Simulation summary

Within r²SCAN, Re3TcC2 (Pmn21) is found to have a bulk modulus of 410 GPa.

In the lab, GeAs (monoclinic layered, C2/m) shows a band gap of 0.8 eV (single crystal, 77 K, scanning tunnelling spectroscopy). Within r²SCANh, GeAs (C2/m, No. 12) is found to have a calculated band gap of 1.61 eV.

Within r²SCAN+rVV10, KY2InSe4 (P2/m) is found to have a binding energy of a hydrogen-like acceptor of 10.9 meV, an orbital radius of a hydrogen-like acceptor of 30.1 Å and a static permittivity that screens a point charge of 22.1.

Within HSE06, K₂OsO₃ (Immm, No. 71) is found to have a calculated band gap of 1.49 eV.

Within r²SCAN, RbIrO₃ (P6₃/mmc, No. 194) is found to have a largest atomic moment of 0.38 μB, a magnetisation of 0.01 T and a lead of parallel spins over the best other order of -4 meV per magnetic atom.

Sn₂SF₂ (I4/mmm, No. 139) was studied in r²SCAN+rVV10, where its density equals 5.67 g/cm³, its energy above competing phases equals 196 meV/atom and its cohesive energy equals 3.83 eV/atom.

Within r²SCAN, without spin-orbit coupling, over all directions, SrPr₂Lu₂O₇ (P2₁, No. 4) is found to have a mean electron mass of 1.68 m_e.

Within HSE06, BaCuB2O5 (C2) is found to have a calculated least direct gap of 4.27 eV.

Within r²SCANh, Sr₂MnGe₃(PO₄)₆ (P1̄, No. 2) (remark: the magnetic order is undecided) is found to have a largest atomic moment of 4.30 μB, a magnetisation of 0.14 T and a lead of parallel spins over the best other order of 0.0 meV per magnetic atom.

Within r²SCAN, MgBe2(PO4)2 (P-3) is found to have a volume of 9.9 Å³/atom.

Within rev-vdW-DF2, Ti3HCl5 (P31m) is found to have a volume of 19.0 Å³/atom.

Within r²SCAN, β-V₂O(PO₄) (I4₁/amd, No. 141) is found to have an energy of formation of -2.54 eV/atom.